Within HSE06@PBE, the ZrS$_{2}$ (0 0 1) surface [P2$_{1}$/c, #14] (film thickness 9.3 Å) is found to have an ionization potential of 5.87 eV. Experimentally, ZrS2 (P-3m1) has an ionisation energy of 6.9 eV (single crystal, (001) face, photoemission threshold). the wurtzite BP (10$\bar{1}$0) surface [P6$_{3}$mc, #186] (film thickness 8.3 Å) was studied in rSCAN, where its ionization potential equals 5.34 eV. Within DFT (PBE), an atomically thin sheet of ordered GaTe$_{0.5}$Se$_{0.5}$ is found to have an ionization potential of 5.31 eV. Within optB88-vdW, the (100) surface of LiC [Immm] (5.4 Å film) is found to have an ionization potential of 6.04 eV. Within DFT (PBEsol), the beta-Sn$_{3}$N$_{4}$ (0001) surface (film thickness 6.9 Å) is found to have an ionization potential of 5.27 eV. Experimentally, Sn3N4 (Fd-3m) has an ionisation energy of 5.9 eV (film). The (10$\bar{1}$0) surface of hexagonal diamond (C) (8.7 Å film with H-terminated surfaces) was studied in DFT (PBE), where its ionization potential equals 3.12 eV. The (11-20) surface of InAlPSb [R3m] (6.4 Å film) was studied in DFT (PBE), where its ionization potential equals 4.95 eV. Within DFT (r2SCAN), the ordered Sn$_{0.5}$Ge$_{0.5}$ (0001) surface [R$\bar{3}$m, #166] (21.2 Å film with H-terminated surfaces) is found to have an ionization potential of 4.55 eV. Within hybrid DFT (HSE06), a sheet of Ge3H (with F for the outermost H) is found to have an ionization potential of 7.58 eV. An atomically thin sheet of BiSbI$_{6}$ [R3, #146] (2-layer slab) was studied in PBEsol+D3, where its ionization potential equals 5.94 eV. the wolframite InTaO$_{4}$ (0 0 1) surface (film thickness 10.4 Å) was studied in HSE06@PBE, where its ionization potential equals 7.99 eV. Within HSE06@PBE, an atomically thin sheet of BiSbS$_{3}$ [R3m, #160] (2-layer slab) (remark: doubtful) is found to have an ionization potential of 6.19 eV. the Sr$_{2}$MgB$_{2}$O$_{6}$ (1 0 0) surface [C2/m, #12] (film thickness 4.0 Å) was studied in DFT (PBEsol), where its ionization potential equals 4.13 eV. the NaCuSe (1 0 0) surface [P4/nmm, #129] (film thickness 6.0 Å) was studied in revPBE, where its ionization potential equals 3.32 eV. Within DFT (r2SCAN), the CuPt-ordered In$_{0.5}$Al$_{0.5}$P (11$\bar{2}$0) surface (film thickness 8.1 Å) is found to have an ionization potential of 5.79 eV. The (010) surface of Pb4SnS3Te2 [I4mm] (9.3 Å film) was studied in r2SCAN+rVV10, where its ionization potential equals 4.13 eV.